{"compound": "RbAlGeO4", "space_group": "P63", "method": "revPBE+D3(BJ)", "volume [Å3/atom]": 16.2}
{"compound": "SiGe", "space_group": "C2/c", "method": "GGA-PBEsol", "volume [Å3/atom]": 19.3}
{"compound": "Cd2SSe", "space_group": "P3m1", "method": "GGA-PBEsol", "volume [Å3/atom]": 26.5}
{"compound": "hexagonal ReB2", "space_group": "P63/mmc", "lab value": "volume 9.08 Å³/atom (diffraction)", "method": "MACE-MPA-0 (machine-learned potential)", "volume [Å3/atom]": 9.3}
{"compound": "WSSe", "space_group": "No. 8", "method": "PBE+D3(BJ)", "volume [Å3/atom]": 18.7}
{"compound": "rutile SnO2", "lab value": "volume 11.91 Å³/atom (diffraction)", "method": "rigid-ion Morse (force field)", "volume [Å3/atom]": 12.0}
{"compound": "ordered Al0.75Ga0.25As0.5Sb0.5", "space_group": "No. 6", "method": "r2SCAN meta-GGA", "volume [Å3/atom]": 26.0}
{"compound": "InGa3Al2As6", "space_group": "Cm", "method": "WC", "volume [Å3/atom]": 24.0}
{"compound": "ZnAl3C3", "space_group": "No. 160", "method": "PET-OMat-S (machine-learned potential)", "volume [Å3/atom]": 11.9}
{"compound": "SiO2", "space_group": "P6222", "lab value": "volume 13.23 Å³/atom (diffraction)", "method": "SevenNet-0+D3(BJ) (machine-learned potential)", "volume [Å3/atom]": 13.8}
{"compound": "Al2In2PAs2Sb", "space_group": "Cmmm", "method": "PET-OMat-S (machine-learned potential)", "volume [Å3/atom]": 22.0}
{"compound": "Zn4SO3", "space_group": "No. 215", "method": "GGA-PBE", "volume [Å3/atom]": 14.1}
{"compound": "V2HfTa2C5", "space_group": "Immm", "method": "PET-OMAD-S (machine-learned potential)", "volume [Å3/atom]": 10.3}
{"compound": "ordered SnGe0.5Si1.5N4", "space_group": "No. 6", "method": "GGA-PBEsol", "volume [Å3/atom]": 12.6}
{"compound": "ZrTaN2", "space_group": "No. 187", "method": "GGA-PBE", "volume [Å3/atom]": 11.3}
{"compound": "LaYO3", "space_group": "No. 156", "method": "GGA-PBEsol", "volume [Å3/atom]": 14.6}
{"compound": "Sn5Si3", "space_group": "P-43m", "method": "PET-OMat-S (machine-learned potential)", "volume [Å3/atom]": 30.0}
{"compound": "TiNi4As2", "space_group": "No. 136", "method": "GGA-PBEsol", "volume [Å3/atom]": 12.5}
{"compound": "LiF", "lab value": "volume 8.17 Å³/atom (diffraction)", "method": "r2SCAN meta-GGA", "volume [Å3/atom]": 7.9}
{"compound": "Ca12N4AsP3", "space_group": "No. 6", "method": "GGA-PBEsol", "volume [Å3/atom]": 20.5}
{"compound": "ordered Na0.25Li0.75H2OCl", "space_group": "No. 12", "method": "SevenNet-0 (machine-learned potential)", "volume [Å3/atom]": 12.3}
{"compound": "HfZrO4", "space_group": "P21", "method": "PET-OMAD-S (machine-learned potential)", "volume [Å3/atom]": 11.1}
{"compound": "HfNiSi", "space_group": "F-43m", "method": "SevenNet-0 (machine-learned potential)", "volume [Å3/atom]": 16.3}
{"compound": "CuPt-ordered GaP0.5As0.5", "space_group": "No. 160", "method": "GGA-PBE", "volume [Å3/atom]": 22.2}